Simulation summary

HSE06@PBE gives the (010) surface of MgCdZnO3 (Cm) (8.3 Å film) a calculated band-gap energy of 2.9 eV.
HSE predicts that the (100) surface of stannite Cu2CdGeSe4 (I-42m) (14.3 Å film) has a calculated band-gap energy of 1.4 eV. In experiments on bulk Cu2CdGeSe4 (I-42m), the band gap is 1.14 eV (powder, external quantum efficiency edge).
GGA-PBE predicts that the (010) surface of MgLa6In (Cm) (3.8 Å film) has a calculated band-gap energy of 0.0 eV.
RPBE predicts that GePd4Si3 (Pm) has a calculated band-gap energy of 0.0 eV.
DFT-LDA predicts that the (110) Co2MnTi surface (Fm-3m) (slab thickness = 6.0 Å) has a calculated band-gap energy of 0.0 eV.
GGA-PBEsol predicts that TiMo3N4 (P-6m2) has a calculated band-gap energy of 0.0 eV.
GFN1-xTB (tight binding) predicts that GeC3Si12 (Pm) has a calculated band-gap energy of 0.0 eV.
GGA-PBEsol predicts that CdF4Sr (R-3m) has a calculated band-gap energy of 4.1 eV.
PBE+D3(BJ) gives the (110) Cl2CsRb surface (P4/mmm) (slab thickness = 13.5 Å) a calculated band-gap energy of 4.6 eV.
SCAN gives an isolated sheet of Ga2SeTe (R3m) (number of layers: 2) a calculated band-gap energy of 1.1 eV. As measured, GaTe0.5Se0.5 (alloy, monoclinic, C2/m) has a band gap of 1.8 eV (nanostructure, photoluminescence).
GGA-PBEsol predicts that the (100) HfNTi surface (Cmmm) (slab thickness = 3.5 Å) has a calculated band-gap energy of 0.0 eV.
DFT-LDA gives an isolated sheet of silicon phosphide (SiP) a calculated band-gap energy of 1.7 eV.
DFT-LDA gives a (110) slab of germanium diselenide (GeSe2) (Pa-3) (slab thickness = 9.6 Å) a calculated band-gap energy of 0.5 eV. Experimentally, bulk GeSe2 (amorphous) has an optical gap of 2.25 eV.
PBE0@PBE gives GeHf2N8Si2Sn (Pm) a calculated band-gap energy of 3.5 eV.
HSE06@PBE gives Cd4Te3S (P-43m) a calculated band-gap energy of 1.3 eV.
PBE+SOC gives a (001) surface slab of palladium (Pd) (around 10 angstroms thick, outermost palladium swapped out for gold) a calculated band-gap energy of 0.0 eV.